| Formula | Symmetry | Case | Theory | Remark | Maximum zone-center phonon frequency (no LO-TO splitting) [cm^-1] | lab value |
|---|---|---|---|---|---|---|
| CoF2 | P42/mnm | - | PET-OMat-S (machine-learned potential) | not the ground state; without LO-TO splitting | 474 | - |
| B2 RhAl | Pm-3m | - | DFT-LDA | without LO-TO splitting | 292 | - |
| B11 TiAg | - | uniaxial strain ε = -1.5% along [100] | EAM (force field) | without LO-TO splitting | 257 | - |
| paraguanajuatite (Bi2Se3) | - | - | DFT-LDA | without LO-TO splitting | 180 | highest zone-centre phonon 174 cm⁻¹ (rhombohedral, Raman spectroscopy) |